DFT results

When Pb<sub>3</sub>Cu<sub>3</sub>Sb<sub>2</sub>WO<sub>14</sub> (space group P321) is calculated with DFT-PBE, the net spin moment is 0.1 μB per atom.

When H<sub>2</sub>Hg<sub>2</sub>SiO<sub>5</sub> (space group Imm2) is calculated with DFT-PBEsol, the ΔE<sub>f</sub> is -1.2 eV per atom.

We ran DFT-PBE on V<sub>4</sub>PdAs (space group P4/mcc) and found that its unit cell dimension a is 5.834 Å and its unit-cell edge length c is 5.123 Å.

When LuGaO<sub>3</sub> (space group P3m1) ((0001) in-plane biaxial strain of -2.4%) is calculated with DFT-PBEsol (remark: doubtful), the mean atomic volume is 12 Å^3/atom.

We ran DFT-PBE on a nanosheet of BiSb<sub>3</sub>S<sub>6</sub> (remark: doubtful) and found that its electron affinity is 5.2 eV.

When ordered K<sub>1.5</sub>Na<sub>0.5</sub>TeO<sub>3</sub> (space group P-3) is calculated with MS2, the theoretical smallest direct gap is 4.017 eV.

We ran DFT-PBE on orthorhombic tridymite (SiO2) (space group C2221) (+2.4% uniaxial strain along [100], other dimensions held) and found that its avg. NN distance r<sub>NN</sub> is 1.619 Å, its shortest Si–neighbor distance in the first coordination shell is 1.613 Å and its maximum first-shell bond length around silicon is 1.626 Å.

When MoCl<sub>6</sub> (space group Im-3m) is calculated with DFT-HSE06, the theoretical band-gap energy is 2.2 eV.

When HfSi<sub>3</sub>O<sub>8</sub> (space group P3m1) (in the unit cell of GeSi<sub>3</sub>O<sub>8</sub>) is calculated with DFT-r2SCAN (remark: doubtful), the reciprocal of the direction-averaged inverse hole effective mass is 1.625 m_e.

We ran DFT-PBEsol on ordered Mg<sub>0.5</sub>Zn<sub>0.5</sub>O (space group P3m1) and found that its energy relative to the P-3m1 ordering is -1.685 meV per atom.

When Cd7S5Se2 (space group I-4m2) (+3.38% shear strain between [001] and [110]) is calculated with DFT (LDA), the reciprocal of the direction-averaged inverse hole effective mass is 0.212 m_e.

When ZnSnO2 (space group I4mm) is calculated with DFT (LDA), the lowest q = 0 optical phonon frequency ν<sub>opt</sub> (minus sign if imaginary) is 156.8 cm^-1.

We ran MACE-MPA-0 (machine-learned potential) on CoVN<sub>2</sub> (space group R-3m) and found that its lowest q = 0 optical phonon frequency ν<sub>opt</sub> (minus sign if imaginary) is -188.8 cm^-1.

We ran PET-OMat-S (machine-learned potential) on α-LiAlO<sub>2</sub> (+1% uniaxial strain parallel to [0001]) and found that its energy difference ΔE with respect to the unstrained lattice is 0.612 meV per atom and its uniaxial stress σ (positive in tension) is 2.413 GPa.

When a nanosheet of Mo<sub>3</sub>Nb<sub>2</sub>VS<sub>12</sub> is calculated with DFT-PBEsol, the work function φ is 6.0 eV.

When ordered Ge<sub>1.5</sub>Si<sub>1.5</sub>N<sub>4</sub> (space group C2) (-1% uniaxial strain parallel to [100]) is calculated with PBEsol+D3(BJ) (remark: doubtful), the reciprocal of the direction-averaged inverse hole effective mass is 1.361 m_e.

We ran PET-OMAD-S (machine-learned potential) on Si<sub>3</sub>Ge<sub>2</sub>Sn (space group Imm2) and found that its lowest q = 0 optical phonon frequency ν<sub>opt</sub> (minus sign if imaginary) is 62.78 cm^-1.

When Sr<sub>2</sub>ZnMnAs<sub>3</sub> (space group C2/m) is calculated with DFT-PBE, the ΔE<sub>f</sub> is -0.7 eV per atom.

We ran PBE+U on MnCu<sub>6</sub>Fe<sub>2</sub>F<sub>18</sub> (space group P321) and found that its net spin moment is 0.4 μB per atom.

When NbSi<sub>2</sub>C<sub>3</sub> (space group I-4m2) (-3% uniaxial strain parallel to [001]) is calculated with DFT-r2SCAN, the mean transverse normal strain is 1.056 %.

We ran rev-vdW-DF2 on NiCl<sub>2</sub> (space group P-3m1) and found that its net spin moment is 0.7 μB per atom.

We ran DFT-PBE on GeZrO4 (space group P-4m2) (remark: doubtful: it includes the strain energy of another functional's geometry) and found that its ΔE<sub>f</sub> is -2.3 eV per atom.

When AuCu3-type YIn<sub>3</sub> (space group Pm-3m) is calculated with PET-MAD-S 1.6 (machine-learned potential), the bulk modulus B<sub>0</sub> is 53 GPa.

When ScBi (space group Fm-3m) (16 GPa) is calculated with DFT-r2SCAN, the near-Fermi-level density of states (DOS, window half-width ≈ 0.2 eV) is 0.155 states/eV per atom and the ⟨v<sub>F</sub>⟩ is 7.580 10⁵ m/s.

When Pb<sub>4</sub>SnSe<sub>5</sub> (space group R-3m) ((0001) in-plane biaxial strain of -1%) is calculated with GFN1-xTB (tight binding), the energy difference ΔE with respect to the unstrained lattice is 1.370 meV per atom and the mean in-plane stress (negative in compression) is -0.870 GPa.

We ran SevenNet-0 (machine-learned potential) on Ba2OTe (space group R-3m) (+1.5% biaxial strain in the (11-20) plane) and found that its mean atomic volume is 32 Å^3/atom. In experiments on unstrained Ba2OTe (P4/nmm), the volume is 31.49 Å³/atom (200 K, diffraction).

We ran DFT-PBE on In2ClBr (space group R-3m) (remark: doubtful) and found that its reciprocal of the direction-averaged inverse hole effective mass is 0.252 m_e.

When sodium gadolinium titanium oxide (NaGdTi2O6) (space group I-42m) is calculated with DFT-PBEsol (remark: doubtful), the electron band mass is 1.03 m_e.

We ran DFT-PBE on delta-MoN (space group P6<sub>3</sub>mc) (+2% uniaxial strain parallel to [0001]) and found that its unit cell dimension a is 5.712 Å, its unit-cell edge length c is 5.786 Å, its density is 8.934 g/cm³, its avg. NN distance r<sub>NN</sub> is 2.158 Å, its shortest Mo–neighbor distance in the first coordination shell is 2.138 Å and its maximum first-shell bond length around molybdenum is 2.251 Å. Experimentally, unstrained MoN (hexagonal) has a density of 9.18 g/cm³ (theoretical (full) density). Experimentally, unstrained MoN (hexagonal, P63mc) has a = 5.725, c = 5.608 Å (superstructure cell with doubled axes).

We ran PET-OMAD-S (machine-learned potential) on ordered Sn<sub>0.5</sub>Ge<sub>0.5</sub> (space group Pmma) (-0.8% uniaxial strain parallel to [100]) and found that its mean atomic volume is 28 Å^3/atom.

When mullite-type Bi<sub>2</sub>Al<sub>4</sub>O<sub>9</sub> ((001) in-plane biaxial strain of -2.25%) is calculated with PET-OMat-S+D3(BJ) (machine-learned potential), the energy difference ΔE with respect to the unstrained lattice is 10.13 meV per atom and the mean in-plane stress (negative in compression) is -6.165 GPa.

When L10 CoPt (non-spin-polarized) is calculated with DFT-PBE, the near-Fermi-level density of states (DOS, window half-width ≈ 0.4 eV) is 2.204 states/eV per atom and the energy relative to the ferromagnetically initialized state is 324.8 meV per Co atom.